Calculations on the (11$\bar{2}$0) surface plane of rhombohedral C$_{3}$OTi$_{4}$ [R$\bar{3}$m] (7.6 Å thick film) with r2SCAN+rVV10 (remark: doubtful: it includes the strain energy of another functional's geometry) yield an E$_{surf}$ of 3.5 J m-2.
Calculations on a Mn$_\text{Nb}$ center in CuAu-type IrNb (1 of 16 replaced) with r²SCAN yield an electronic density of states near the Fermi level (within about 0.4 eV) of 0.701 states/eV per atom.
With PET-MAD-S 1.6 (machine-learned potential), we obtain for C40 tantalum disilicide [P6$_{4}$22] a V/N of 14 Å^3/atom. Measurements on it find a volume of 14.47 Å³/atom (diffraction).
With PBEsol, we obtain for the (11-20) surface of NaLiCuF6 [P312] (10.1 Å film) (remark: doubtful: this method may have relaxed the cell to another structure than the given one) an electronic density of states near the Fermi level (within about 0.2 eV) of 0.534 states/eV per atom, a spin polarisation near the Fermi level of -22.54 % and a largest atomic spin magnetic moment of 0.526 Bohr magnetons.
With r²SCAN, we obtain for the (11-20) surface of CaPuO4 [R-3m] (7.7 Å film) a largest atomic spin magnetic moment of 2.659 Bohr magnetons.
Calculations on orthorhombic Ag$_{2}$BiSbSe$_{4}$ [Imma] with PBEsol yield an arithmetic mean of the Voigt and Reuss shear moduli of 21.23 GPa, a VRH Young's modulus of 57.75 GPa, a Hill-averaged Poisson ratio of 0.360, a speed of sound (longitudinal, polycrystalline) of 3.559 km s⁻¹, a transverse elastic wave velocity in the polycrystal of 1.664 km s⁻¹ and an elastic-constant Debye temperature T$_{D}$ of 195.2 K.
Calculations on a 2D sheet of ZrReS4 with r2SCAN+SOC yield an electron work function of 5.8 eV.
Calculations on the (100) surface plane of orthorhombic AlBInP$_{3}$ [Pmn2$_{1}$] (11.1 Å thick film) with r2SCAN+SOC (remark: doubtful: it includes the strain energy of another functional's geometry) yield an E$_{surf}$ of 0.6 J m-2.
Calculations on a two-dimensional crystal of Br$_{6}$Ca$_{2}$Mn with HSE06 yield a conduction band minimum below the vacuum level of 2.9 eV.
Calculations on cubic Co$_{2}$MnTa [Fm$\bar{3}$m] with r²SCAN yield an electronic density of states near the Fermi level (within about 0.4 eV) of 0.426 states/eV per atom, a spin polarisation near the Fermi level of 73.78 % and a largest atomic spin magnetic moment of 3.638 Bohr magnetons.
Calculations on a neutral v$_\text{La}$ center in orthorhombic HfLaNO$_{2}$ [I2$_{1}$2$_{1}$2$_{1}$] (30-atom simulation cell, with respect to the elemental phases) with r²SCAN yield a ΔE$_{f}$ of 9.8 eV.
With PBEsol, we obtain for a neutral Si$_\text{V}$ center in hexagonal CSiV$_{2}$ [P6$_{3}$/mmc] (32-atom simulation cell) an electronic density of states near the Fermi level (within about 0.4 eV) of 0.627 states/eV per atom.
With r²SCAN, we obtain for a Pt$_\text{Co}$ center in cubic CoGaMn$_{2}$ [F$\bar{4}$3m] (1 of 8 replaced) a lattice parameter a of 5.937 angstrom, an average distance from the dopant site to its 8 nearest neighbors of 2.639 angstrom and a change in cell volume per atom of 2.271 %.
With HSEsol+SOC, we obtain for the (100) surface plane of orthorhombic AlGaSb$_{2}$ [Pmn2$_{1}$] (17.3 Å thick film) a calculated bandgap energy of 1.0 eV.
Calculations on monoclinic CdMg$_{3}$S$_{3}$Se$_{2}$Zn [Cm] with PBEsol yield an E$_{mix}$ (ref. Cd$_{4}$ZnS$_{3}$Se$_{2}$ and Mg$_{4}$ZnS$_{3}$Se$_{2}$, both Cm) of 4.519 meV atom⁻¹.
Calculations on the (100) surface plane of orthorhombic KNa$_{2}$P [Pmmn] (14.7 Å thick film) with HSE12 yield a VBM depth below vacuum of 3.5 eV.
With LDA, we obtain for hexagonal AlCOY [P6$_{3}$mc] (remark: doubtful: it includes the strain energy of another functional's geometry) a ΔH$_{f}$ of -1.9 eV per atom.
Calculations on a Co$_\text{Pd}$ center in tetragonal Pd$_{2}$Y$_{3}$Zn [P4/mmm] (1 of 8 replaced) with r2SCAN+rVV10 yield an electronic density of states near the Fermi level (within about 0.4 eV) of 0.645 states/eV per atom.
Calculations on a Sc$_\text{Zr}$ center in rhombohedral CaP$_{2}$Zr [R$\bar{3}$m] (1 of 7 replaced) with PBEsol yield an energy of substitution of 0.3 eV.
With MS0, we obtain for a Na$_\text{Bi}$ center in rhombohedral Ba$_{2}$BiO$_{6}$Ta [R$\bar{3}$] (1 of 4 replaced) (remark: doubtful: it includes the strain energy of another functional's geometry) an energy of substitution of 0.1 eV.
With PBEsol, we obtain for tetragonal Co$_{8}$Nb$_{2}$TaTi [P$\bar{4}$m2] an electronic density of states near the Fermi level (within about 0.4 eV) of 1.451 states/eV per atom and a spin polarisation near the Fermi level of -7.18 %.
With LAK, we obtain for a neutral He$_\text{i}$ center in BLaO$_{5}$Si stillwellite [P3$_{1}$] (24-atom simulation cell) (remark: doubtful: the cells may differ in a second way, such as a distortion that only some of them made, so their differences needn't come from the stated change) a calculated largest E$_{g}$ near the Fermi energy of 5.651 eV and a calculated HOMO-LUMO energy gap ΔE$_{HL}$ of 5.651 eV.
With GAM, we obtain for Bi substituting for In (site 2 of 2) in InSb-IV [Cmcm] (1 in 12) (remark: doubtful: it includes the strain energy of another functional's geometry) an energy of substitution of 0.0 eV.
With HSE06, we obtain for BaLaCuS3 [P21/m] a calculated bandgap energy of 1.8 eV.